[HSE06 hybrid DFT] BaCaSiO4 (Pnma): calculated VBM–CBM gap = 5.49 eV
[HSE06 hybrid DFT] Li2LaAlO4 (P3121): calculated VBM–CBM gap = 5.58 eV
[B3LYP] AlZn7Cu16PrGe7S32 (Cm) (remark: 4f levels left out): calculated VBM–CBM gap = 1.77 eV
[HSE06 hybrid DFT] Li10Mg3Zn7N10 (Pmn21): calculated VBM–CBM gap = 2.02 eV
[HSE06 hybrid DFT] Hf2PbO5 (P21/c): calculated VBM–CBM gap = 3.87 eV
[HSE06 hybrid DFT] Y20Zr9N32 (R32): calculated VBM–CBM gap = 1.56 eV
[r2SCAN meta-GGA] DyLaO3 (Pnma) (remark: 4f levels left out): calculated VBM–CBM gap = 4.97 eV
[DFT (PBEsol)] VSr3LiO6 (R-3c): calculated VBM–CBM gap = 1.87 eV
[HSE06 hybrid DFT] Cd2TeO5 (Cmcm): calculated VBM–CBM gap = 2.40 eV
[G0W0 with spin-orbit coupling] Zn6Ba5TlLi5K6GeF36 (Cm): calculated VBM–CBM gap = 6.93 eV
[r2SCAN meta-GGA] CdLu2S4 thiospinel: calculated VBM–CBM gap = 1.57 eV; vs experiment: band gap = 2.5 eV (powder, 300 K, optical)
[DD-r2SCANH with spin-orbit coupling] Ta2BaO6 (Cmcm): calculated VBM–CBM gap = 5.35 eV; vs experiment: Ta2BaO6 (orthorhombic): band gap = 4.1 eV
[r2SCAN meta-GGA] Ni2ZnGe3 (R-3m): calculated VBM–CBM gap = 0.00 eV
[HSE06 hybrid DFT] HfLa6PbO12 (R-3): calculated VBM–CBM gap = 4.03 eV
[HSE06 hybrid DFT] AlScLu2O6 (P21/c): calculated VBM–CBM gap = 6.53 eV
[HSE06 hybrid DFT] TaBiCa2O6 (R3): calculated VBM–CBM gap = 4.50 eV